Formula	Symmetry	Case	Method	Remark	Highest optical phonon frequency at Γ [1/cm]	experiment
ε-TiH2	-	+2.25% shear strain between [001] and [110]	DFT-r2SCAN	without LO-TO splitting	1411	-
Hf2 N4 Ti1 Zr1	#99	-	DFT-PBEsol	without LO-TO splitting	647	-
K1 Sc1 Te2	#166	-	DFT-PBEsol	without LO-TO splitting	237	-
Al2 As1 Sb1	#115	+2% biaxial strain in the (001) plane, other dimensions held	PET-OMat-S (machine-learned potential)	without LO-TO splitting	333	-
N1 Ta1 W1	#156	-	PET-MAD-S 1.6 (machine-learned potential)	without LO-TO splitting	552	-
Ge2 Hf1 V1	#123	-	DFT-r2SCAN	not the ground state; doubtful; without LO-TO splitting	275	-
C1 N2 Nb2 Zr1	#156	-	PET-OMat-S (machine-learned potential)	without LO-TO splitting	585	-
wurtzite CuI	-	-	DFT-PBEsol	without LO-TO splitting	153	CuI (F-43m): highest zone-centre phonon = 133 cm⁻¹ (single crystal, 80 K, Raman)
L12 LuAl3	Pm-3m	-	DFT-PBEsol	without LO-TO splitting	291	-
Al1 Ru1	#198	-	PET-OMAD-S (machine-learned potential)	without LO-TO splitting	397	-
chalcopyrite AgGaTe2	-	-	DFT-PBEsol	without LO-TO splitting	200	-
Al1 As1 B1 N1	#160	-	PET-OMAD-S (machine-learned potential)	without LO-TO splitting	846	-
InAl2P2N	I-4m2	-	PET-OMAD-S (machine-learned potential)	without LO-TO splitting	483	-
α-Ga2O3	-	-	PET-OMAD-S (machine-learned potential)	without LO-TO splitting	665	Ga2O3 (corundum, R-3c): highest zone-centre phonon = 686.7 cm⁻¹ (film, Raman scattering)
ZB GaAs	-	+1.2% uniaxial strain along [110]	DFT-PBEsol	without LO-TO splitting	267	unstrained GaAs (F-43m): highest zone-centre phonon = 269.1 cm⁻¹ (polycrystal, 295 K, micro-Raman)
C3 Hf1 Ta2	#164	-	DFT-r2SCAN	without LO-TO splitting	656	-
cristobalite-type BPO4	I-4	-	DFT-PBEsol	without LO-TO splitting	1098	-
Ag1 Mo1	#51	-	DFT-PBE	without LO-TO splitting	194	-
rock-salt BaS	-	-	DFT-PBE	without LO-TO splitting	136	highest zone-centre phonon = 150 cm⁻¹ (infrared reflection TO mode)
CsCl-type RuGa	-	+2% biaxial strain in the (110) plane, other dimensions held	DFT-PBEsol	without LO-TO splitting	213	-
Al2 As1 In1 P2	#119	-3% biaxial strain in the (001) plane	DFT-PBEsol	without LO-TO splitting	442	-
hexagonal CrSi2	-	-	DFT-PBEsol	without LO-TO splitting	483	highest zone-centre phonon = 456 cm⁻¹ (single crystal, 295 K, circularly polarised Raman)
B1 HfC	-	+1.5% shear strain between [001] and [110]	PET-MAD-S 1.6 (machine-learned potential)	without LO-TO splitting	417	-
CdCl2-type CdBr2	-	+4.5% uniaxial strain along [11-20]	PBE+D3(BJ)	without LO-TO splitting	157	-
N2 Si1 Ti3	#38	-	DFT-PBEsol	without LO-TO splitting	688	-
KCdSb	P4/nmm	-	DFT-PBEsol	without LO-TO splitting	145	-
rock-salt BaTe	Fm-3m	+1.5% uniaxial strain along [001]	DFT-PBEsol	without LO-TO splitting	97	-
2H-SiC	#186	at 6 GPa	PET-MAD-S 1.6+D3(BJ) (machine-learned potential)	without LO-TO splitting	858	SiC (3C (zinc blende), F-43m) at ambient pressure: highest zone-centre phonon = 797.5 cm⁻¹ (292 K, FTIR reflectance)
TiSiO4	Cmmm	-	DFT-PBE	without LO-TO splitting	827	-
α-Pt2Si	-	-3% biaxial strain in the (001) plane	PET-MAD-S 1.6 (machine-learned potential)	without LO-TO splitting	332	-
Si2 Sn1	#156	-	PET-OMAD-S (machine-learned potential)	without LO-TO splitting	447	-
fluorite-type PbF2	-	-	PET-OMAD-S (machine-learned potential)	without LO-TO splitting	239	highest zone-centre phonon = 257 cm⁻¹ (300 K, Raman scattering)